DFT-r2SCAN gives CrB-type yttrium monosilicide (-1.6% strain applied along the [100] axis) a lowest q = 0 optical phonon frequency ν$_{opt}$ (minus sign if imaginary) of 156.0 cm-1.
PET-OMAD-S (machine-learned potential) gives Hf2VMo2 (R-3m) (+1.2% uniaxial strain along [11-20]) a strain energy of 0.565 meV/atom and a σ (uniaxial, tension positive) of 0.940 GPa.
PBEsol+DMFT gives MnZn$_{3}$Te$_{4}$ (No. 111) (-1.6% biaxial strain parallel to (110)) a highest long-lived on-site d-electron moment in the paramagnetic (PM) phase of 4.807 μB and a largest instantaneous d-electron local moment of 4.827 μB.
HSE03 gives PdNi2Tl (P4/mmm) a net magnetization of 0.44 μB per atom.
DFT-PBEsol predicts that TiAuAl (Immm) has a bulk modulus of 144 GPa.
PET-OMAD-S (machine-learned potential) gives VTaC$_{2}$ (No. 99) a Hill-averaged shear modulus G$_{H}$ of 173.7 GPa, a Young's modulus (Voigt–Reuss–Hill average) of 434.9 GPa, a C11 of 536.7 GPa, a C12 of 231.7 GPa, a C13 of 127.3 GPa and a C33 of 589.7 GPa.
DFT-PBEsol gives Zr$_{2}$ZnAl$_{3}$ (No. 166) a mean atomic volume of 17.0 Å³/atom.
DFT (LDA) predicts that ordered Cd$_{0.8}$Zn$_{0.2}$S$_{0.4}$Te$_{0.6}$ (No. 160) has a ΔH$_{f}$ of -0.46 eV/atom.
PET-OMat-S (machine-learned potential) predicts that InGa2N2Sb (Imm2) has a mean atomic volume of 19.3 Å³/atom.
HISS predicts that LaYPt$_{2}$ (No. 38) (-0.8% biaxial strain parallel to (001)) has a DOS within ~0.2 eV of E$_{F}$ of 0.538 states/eV per atom, a mean Fermi speed of 5.515 10⁵ m/s, a strain energy of 1.354 meV/atom and an average in-plane stress (tensile positive) of -1.069 GPa.
PET-OMat-S (machine-learned potential) gives HgMoO$_{4}$ (mercuric molybdate) (No. 15) (+1.6% strain applied along the [100] axis) a strain energy of 1.491 meV/atom and a σ (uniaxial, tension positive) of 2.070 GPa.
As measured, Ba2In2O5 (Ima2) has a volume of 16.97 Å³/atom (diffraction). MACE-MPA-0 (machine-learned potential) predicts that Ba2In2O5 (I-42m) has a mean atomic volume of 18.2 Å³/atom.
r2SCAN+rVV10 gives CuSc$_{2}$O (No. 160) a mean atomic volume of 14.4 Å³/atom.
DFT-HSE06 gives GdScO3 (Pnma) a maximum site-projected spin moment of 6.931 μB.
OFR2 gives Ti2MoSn (Ama2) (remark: doubtful: it includes the strain energy of another functional's geometry) a ΔH$_{f}$ of -0.26 eV/atom.
DFT-r2SCAN gives ordered Sc$_{0.5}$In$_{0.5}$N (No. 141) (-0.75% biaxial strain parallel to (001)) a strain energy of 1.572 meV/atom and an average in-plane stress (tensile positive) of -2.554 GPa.
DFT-r2SCAN predicts that CsGeTeS$_{2}$ (No. 1) (same cell size and shape as CsSnTeS$_{2}$) (remark: without LO-TO splitting) has a maximum zone-center phonon frequency (no LO-TO splitting) of 439 cm-1.
HSE06+D3(BJ) predicts that In2Si4O11 (P-1) has a calculated band gap of 4.12 eV.
DFT (LDA) gives Ge5S2Te3 (Cm) a ΔH$_{f}$ of -0.16 eV/atom.
DFT-PBEsol gives FeCu$_{4}$In (No. 216) (remark: not the ground state) a C44 of 51.33 GPa, a maximum site-projected spin moment of 2.981 μB, a Poisson's ratio from the Hill-averaged bulk and shear moduli of 0.379, a polycrystalline P-wave velocity of 4.590 km s⁻¹, a transverse elastic wave velocity in the polycrystal of 2.026 km s⁻¹ and a θ$_{D}$ from the mean sound velocity of 288.4 K.
MACE-MPA-0 (machine-learned potential) predicts that Al4P3As (P-4m2) has a C44 of 59.42 GPa, a Poisson's ratio from the Hill-averaged bulk and shear moduli of 0.303, an empirically estimated Vickers hardness of 6.456 GPa, a polycrystalline P-wave velocity of 7.500 km s⁻¹, a transverse elastic wave velocity in the polycrystal of 3.988 km s⁻¹ and a θ$_{D}$ from the mean sound velocity of 478.6 K.
DFT-HSE06 predicts that MoNiSi$_{2}$ (No. 129) has a C33 of 338.7 GPa, a C44 of 144.2 GPa, a Poisson's ratio from the Hill-averaged bulk and shear moduli of 0.253, a polycrystalline P-wave velocity of 7.497 km s⁻¹, a transverse elastic wave velocity in the polycrystal of 4.314 km s⁻¹ and a θ$_{D}$ from the mean sound velocity of 610.0 K.
DFT-r2SCAN gives Na$_{2}$YBiTe$_{3}$Se (No. 6) (remark: doubtful) a m$_{h}$* (harmonic average over directions) of 0.666 mₑ.
DFT-r2SCAN gives B19 MoRh a DOS within ~0.2 eV of E$_{F}$ of 0.761 states/eV per atom and a mean Fermi speed of 5.218 10⁵ m/s.